Calculations on trigonal CoNiPtCu3 (P3m1, no. 156) (superlattice with 2/2 periodicity) with DFT-PBEsol yield a largest local magnetic moment (spin contribution) of 1.719 Bohr magnetons. Calculations on a sheet of CoBr2 with HSEsol yield a largest local magnetic moment (spin contribution) of 2.632 Bohr magnetons. Calculations on a two-dimensional structure of cobalt chloride (bilayer, parallel stacking, Cl over Co) with LDA+U yield a largest local magnetic moment (spin contribution) of 2.641 Bohr magnetons. Calculations on hexagonal MoVSe4 (P-6m2, no. 187) with DFT-r2SCAN yield a largest local magnetic moment (spin contribution) of 1.078 Bohr magnetons. Calculations on orthorhombic Ti2CoRuPt2Cu2 (Pmmm, no. 47) (superlattice with 1/1 periodicity) with optB86b-vdW yield a largest local magnetic moment (spin contribution) of 0.000 Bohr magnetons. With DFT (LDA), we obtain for orthorhombic Fe4NiPtB6 (Amm2, no. 38) (superlattice with 1/1 periodicity) a largest local magnetic moment (spin contribution) of 0.695 Bohr magnetons. Calculations on a two-dimensional structure of MnBi2Te4 with DFT-PBE yield a largest local magnetic moment (spin contribution) of 4.279 Bohr magnetons. With PBE+U, we obtain for rhombohedral bismuth ferrite (R3c, no. 161) (remark: not the ground state) a largest local magnetic moment (spin contribution) of 4.239 Bohr magnetons. As measured, BiFeO3 (R3c) has an ordered moment of 3.75 μB (R3c, for Fe). Calculations on monoclinic TiWV2O8 (P2, no. 3) (superlattice with 1/1 periodicity) with SCAN yield a largest local magnetic moment (spin contribution) of 1.804 Bohr magnetons. Calculations on a two-dimensional structure of NiClBr (bilayer, 180° twist, Cl on top of Br) with DFT (LDA) yield a largest local magnetic moment (spin contribution) of 1.333 Bohr magnetons and a bilayer binding energy of 0.104 J/m^2. Calculations on cubic Sr2ScReO6 (Fm-3m, no. 225) with AM05 (remark: doubtful) yield a largest local magnetic moment (spin contribution) of 0.001 Bohr magnetons. With DFT-r2SCAN, we obtain for hexagonal CsVI3 (P63/mmc, no. 194) a largest local magnetic moment (spin contribution) of 2.681 Bohr magnetons. Experiment gives CsVI3 (P63/mmc) an ordered moment of 1.64 μB (for V, neutron diffraction).